compound	space group	case	functional	result	experiment
CuSeO3	No. 62	-	r2SCAN+U	mass density 4.24 g/cm^3; energy above the lowest-energy combination of other phases 21 meV atom⁻¹	-
PtZn2O4	No. 91	-	r²SCAN	net spin moment 0.00 μB/atom	-
olivine-type Mg2GeSe4	-	-	r²SCAN	mass density 4.33 g/cm^3; energy above the lowest-energy combination of other phases -14 meV atom⁻¹; cohesive energy 3.48 eV per atom	-
BaPd5	P6/mmm	-	r²SCAN	bulk modulus B 112 GPa	-
zircon-type VYO4	-	-	r2SCAN+U	bulk modulus B 140 GPa	bulk modulus 130 GPa (powder, high-pressure X-ray diffraction in nitrogen)
ZnCu2O4	No. 88	-	r2SCAN+U	mass density 6.30 g/cm^3; energy above the lowest-energy combination of other phases 71 meV atom⁻¹	-
MgCu2S3	No. 9	-	r²SCAN	mass density 3.60 g/cm^3; energy above the lowest-energy combination of other phases 102 meV atom⁻¹; cohesive energy 3.71 eV per atom; density of states at the Fermi energy 0.68 per eV per atom	-
Ni6O7	No. 164	temperature: 300	Boltzmann equation in PET-OMat, on a structure that the potential relaxed and DFT didn't	fractional contribution of the wave-like channel to κph at T = 300 K from the BTE using a machine-learning potential (MLP) 3.60 %; fraction of the scattering of heat-carrying phonons arising from four-phonon (4ph) processes at 300 K in a Boltzmann transport calculation with a machine learning interatomic potential (MLIP) 7.3 %; phonon MFP at 50% of cumulative κL at 300 K from the Boltzmann transport equation with an MLIP 64.0 nm; lattice contribution to the a-axis thermal conductivity at 300 K (MLFF + BTE) 19.26 W/(m·K); MLIP-based phonon thermal conductivity in the b direction at 300 K from Boltzmann transport theory 19.26 W/(m·K); lattice thermal conductivity along the c axis at 300 K (BTE, MLIP) 19.81 W/(m·K)	-
Si2O3CN2	No. 155	-	HSE06	calculated smallest direct gap 6.53 eV	-
Ta3Se2	No. 139	-	PBEsol	net spin moment 0.00 μB/atom	-
Sn13Te10S3	R3	temperature: 300, bands: hse06, carriers: holes, doping: 19	AMSET without the carriers' screening of phonons (r2SCAN's bands fitted to HSE06's, with spin-orbit coupling)	polar optical phonon (POP) fraction of intrinsic hole scattering at 300 K 82 %; polar optical phonon scattering rate of holes in the pure crystal at 300 K 17.6 per ps; AMSET thermopower at 300 K for 10¹⁹ cm⁻³ hole doping 160 μV/K	-
InNbO2F2	Pca21	-	r2SCAN+rVV10	mass density 4.99 g/cm^3; energy above the lowest-energy combination of other phases 49 meV atom⁻¹; cohesive energy 5.47 eV per atom	-
AuAg2Ge2Si3P6	No. 8	-	r²SCAN	phononic thermal conductivity κph parallel to the crystallographic a axis at 300 K from the BTE at the r2SCAN level 0.71 W/(m·K); κph(300 K) parallel to b from the Peierls–Boltzmann equation at the r²SCAN level 0.65 W/(m·K); lattice thermal conductivity along [001] at 300 K obtained by solving the BTE with r2SCAN force constants 0.72 W/(m·K); thermal-conductivity-weighted median phonon mean free path at 300 K from r2SCAN BTE calculations 4.5 nm; mean κ_lat at 300 K with no phonon–isotope scattering (r2SCAN phonon BTE) 0.72 W/(m·K); four-phonon contribution to the total scattering rate of heat-carrying phonons at 300 K (BTE, r2SCAN) 20.0 %	-
TaAl2NaN4	No. 166	-	r²SCAN	modulus of rigidity (G) 106 GPa; tensile modulus 261 GPa	-
YLi3N2	No. 206	-	HSE06	calculated bandgap energy 3.01 eV	-
IrTe3(103)	No. 58	-	r2SCAN+rVV10	specific surface energy 0.67 J/m2	-
Ga2ZnLi4	No. 166	-	r2SCAN, quasi-harmonic to first order	r2SCAN-calculated average linear thermal expansivity at T = 300 K 30.7 10⁻⁶/K; r2SCAN Grüneisen parameter γ at 300 K 1.49; r2SCAN thermal pressure coefficient at 300 K 3.69 MPa/K	-
WO3(012)	No. 14	-	r2SCAN+U	specific surface energy 0.56 J/m2	-
LiHoMgWN4	Pc	-	PBEsol	average volume per atom 13.2 Å³ per atom	-
NbTiLa2O3N3	No. 146	-	r²SCAN	formation energy per atom -2.55 eV per atom	-
VF2	No. 61	-	r²SCAN	largest atomic magnetic moment 2.25 μ_B; saturation magnetization 0.00 T; E(lowest non-FM order) − E(FM) -18 meV per magnetic atom	-
Tl2Ta2CS2(0001)	No. 166	-	r2SCAN+rVV10	specific surface energy 0.35 J/m2	-
SnTi2Mn3O12	No. 35	-	r2SCANh	formation energy per atom -2.35 eV per atom	-
BeAlF5	C2/c	-	r²SCAN	mass density 2.91 g/cm^3; energy above the lowest-energy combination of other phases 5 meV atom⁻¹; cohesive energy 5.39 eV per atom	-